First-principles data

| Crystal | Space group | System | experimental value | Method | Remark | Result |
|---|---|---|---|---|---|---|
| O6 Sb2 Sn1 | C2/c, No. 15 | - | - | r2SCAN+rVV10 | - | volume 12.6 Å^3/atom |
| Ag4 Ba1 Se3 | Cmcm, No. 63 | - | - | PBEsol | - | volume 22.9 Å^3/atom |
| Al1 Fe1 | Pm-3m, No. 221 | - | - | MS0 | doubtful: the cells may be in different spin or electronic states, so their differences needn't come from the stated change | magnetization M 0.29 μB per atom |
| Pt1 V4 | Fmmm, No. 69 | at a pressure of 12 GPa | - | HSE06 | - | bulk modulus K 275 GPa |
| C6H8Cl2N2Ni | P2/c, No. 13 | at a pressure of 4.5 GPa | - | MS0 | - | computed min. direct gap 1.385 eV |
| Mo7 Nb1 | P4/mmm, No. 123 | - | - | MACE-MPA-0 (machine-learned potential) | without LO-TO splitting | maximum zone-center phonon frequency (no LO-TO splitting) 252 cm^-1 |
| SrSnCuSe3 | P21/m | - | - | PBEsol | - | volume 24.7 Å^3/atom |
| Sb2SSe2 | R3m | - | Sb2SSe2 (alloy, Pnma): band gap = 1.25 eV (nanostructure, optical absorption) | HSE06+D3(BJ) | - | computed min. direct gap 0.693 eV |
| Mn2AlB2 MAB phase | Cmmm | +2% uniaxial strain along [001], other dimensions held | - | HISS | doubtful: the cells may be in different spin or electronic states, so their differences needn't come from the stated change | magnetization M 1.11 μB per atom |
| Co2 O1 | Pnnm, No. 58 | cell parameters taken from Co2N | - | r2SCAN+SOC | - | density of states N(E) averaged over approximately EF ± 0.4 eV 0.741 states/eV per atom; maximum local spin moment 1.969 μB; maximum magnitude of the site-projected orbital moment 0.072 μB |
| Al2 Cu2 Hf2 Ir1 Pt1 | P-4m2, No. 115 | - | - | PET-OMat-S (machine-learned potential) | - | elastic stiffness constant C44 32.11 GPa; Poisson's ratio (Voigt–Reuss–Hill average) 0.440; polycrystalline P-wave velocity 3.985 km/s; speed of sound (shear waves, polycrystal) 1.302 km/s; Debye temperature ΘD from the average sound velocity 176.2 K |
| Ni1 O1 | P3m1, No. 156 | - | - | PBEsol+DMFT | - | largest persistent d-electron local moment in the paramagnet 1.894 μB; largest instantaneous d-shell magnetic moment 1.925 μB |
| Ge3 Hf1 Se12 Sn2 | P1, No. 1 | - | - | r2SCAN | - | volume 29.8 Å^3/atom |
| B1 Pd2 | Pnnm, No. 58 | -1.6% axial strain in the [010] direction | - | PBEsol | - | density of states N(E) averaged over approximately EF ± 0.2 eV 0.271 states/eV per atom; strain energy per atom 0.882 meV/atom; σ (uniaxial, tension positive) -1.240 GPa |
| NaLaIn2I6 | R3 | - | - | HSE06 | - | volume 46.4 Å^3/atom |
| Ag1 In1 Sn1 | R3m, No. 160 | - | - | r2SCAN+rVV10 | - | density of states N(E) averaged over approximately EF ± 0.2 eV 0.412 states/eV per atom; avg. Fermi velocity vF 10.85 10⁵ m/s |
| Ba1 Fe1 O6 Rh1 | P312, No. 149 | - | - | PBEsol | doubtful | magnetization M 0.12 μB per atom |
| C6H2Br4 | P21/c | - | - | rVV10 | - | enthalpy of formation -0.07 eV per atom |
| Ga1 O1 Sc3 | Pm-3m, No. 221 | - | - | PBEsol | - | density of states N(E) averaged over approximately EF ± 0.2 eV 0.577 states/eV per atom |
| Mo2 Nb1 Te6 | C2/m, No. 12 | - | - | r2SCAN+rVV10 | doubtful | density of states N(E) averaged over approximately EF ± 0.2 eV 0.276 states/eV per atom |
| Cu1 Zn7 | Fmmm, No. 69 | (010) plane strained biaxially by -4.5% | - | HSE06 | - | volume 14.4 Å^3/atom |
| Cu3 Mg1 S3 Te1 | P3m1, No. 156 | - | - | PET-OMat-S (machine-learned potential) | - | Hill shear modulus 12.29 GPa; Hill Young's modulus EH 34.64 GPa; elastic stiffness constant C11 82.42 GPa; elastic stiffness constant C12 58.49 GPa; elastic stiffness constant C13 48.48 GPa; elastic stiffness constant C33 100.9 GPa |
| Hf1 S3 Te1 V1 | P3m1, No. 156 | (0001) plane strained biaxially by -3% | - | r2SCAN+rVV10 | - | density of states N(E) averaged over approximately EF ± 0.2 eV 0.365 states/eV per atom; spin polarisation of the electronic states near the Fermi level 65.25 %; maximum local spin moment 1.554 μB; strain energy per atom 18.12 meV/atom; mean in-plane normal stress in the tension-positive convention -4.555 GPa |
| Pt1 W8 | I4/mmm, No. 139 | - | - | GAM | - | computed VBM–CBM gap 0.00 eV |